Calculations on Mn3Fe2Ge3O12 garnet with r²SCAN+U yield an average volume per atom of 11.1 Å³ per atom. Measurements on it find a volume of 11.04 Å³/atom (diffraction). With HSE06, we obtain for C7H6N2O8 in No. 5 a computed E_g^dir of 3.47 eV and a bandgap calculated with spin–orbit coupling (SOC) of 3.30 eV.